Crystal & Symmetry & Case & Functional & Remark & Result & lab value \\
\hline
Cu$_{2}$GeS$_{3}$ & #44 & -1.5% [010] uniaxial strain & MACE-MPA-0 (machine-learned potential) & - & lowest optical phonon at the zone centre (negative if imaginary) 70.30 cm⁻¹ & - \\
Zr$_{2}$PSe$_{2}$ & #12 & - & HSE06+D3(BJ) & - & density of states within about 0.4 eV of the Fermi level 0.253 states/eV per atom; highest zone-centre vibration of the computed cell 402.0 cm⁻¹ & - \\
ordered Si$_{0.75}$Ge$_{0.25}$S$_{2}$ & #121 & - & HSE06+D3(BJ) & - & hole mass (harmonic mean over directions) 0.887 m_e; shear modulus (Hill average) 23.57 GPa; Young's modulus (Hill average) 58.87 GPa; highest zone-centre vibration of the computed cell 655.8 cm⁻¹; energy of mixing from GeS2 and SiS2 in the P42/nmc structure -0.519 meV/atom; Poisson's ratio (Hill average) 0.249 & - \\
SrPtBi2 & Cmmm & - & HISS & - & bulk modulus 54 GPa & - \\
HgMoO$_{4}$ & #15 & +1.2% isotropic strain within the (100) plane & r²SCAN & - & lattice constant b 6.210 Å; lattice constant c 5.200 Å; density 7.131 g/cm³; mean distance to the nearest neighbour 1.845 Å; shortest distance from Mo to its first shell of neighbours 1.720 Å; longest distance from Mo to its first shell of neighbours 1.940 Å & HgMoO4 (C2/c): a = 11.282, b = 6.055, c = 5.154 Å (structure determination, on the paper's own axes) \\
RbBaBi & #194 & - & GAM & - & lowest optical phonon at the zone centre (negative if imaginary) 37.47 cm⁻¹ & - \\
Bi$_{2}$In$_{2}$SO$_{5}$ & #1 & - & MACE-MPA-0 (machine-learned potential) & - & volume 16.8 Å³/atom & - \\
ordered Sr$_{2.5}$Ca$_{1.5}$RuN$_{4}$ & #1 & - & LDA & doubtful: it includes the strain energy of another functional's geometry & energy of mixing from Ca4RuN4 and Sr4RuN4 in the P-1 structure 2.891 meV/atom & - \\
ZnRhF$_{6}$ & #148 & +2.4% equibiaxial strain in (0001), other strain components zero & r²SCAN & without LO-TO splitting & highest zone-center phonon frequency 609 cm-1 & - \\
TiAu$_{2}$Al & #194 & - & r2SCAN+SOC & - & volume 17.1 Å³/atom & - \\
RhCu2Ag2 & C2/m & - & PBEsol & - & longitudinal speed of sound in a polycrystal 4.479 km/s; transverse speed of sound in a polycrystal 1.937 km/s; elastic Debye temperature 270.4 K & - \\
ordered Cd$_{0.5}$Zn$_{0.5}$Se$_{0.75}$Te$_{0.25}$ & #160 & - & PBEsol & - & computed band gap 0.39 eV & - \\
Y$_{2}$SiMoO$_{8}$ & #82 & -1.2% isotropic strain within the (001) plane & r²SCAN & - & static dielectric constant 15.8 & - \\
CaTa$_{2}$O$_{6}$ & #12 & - & PBEsol & - & long-wavelength refractive index (mean over directions) 2.007 & - \\
In2CuGa3O6 & C2/m & - & LDA & - & density of states within about 0.4 eV of the Fermi level 0.219 states/eV per atom & - \\
Mg2Cd4TeSSe4 & C2/m & - & MN15-L & - & computed band gap 0.34 eV & - \\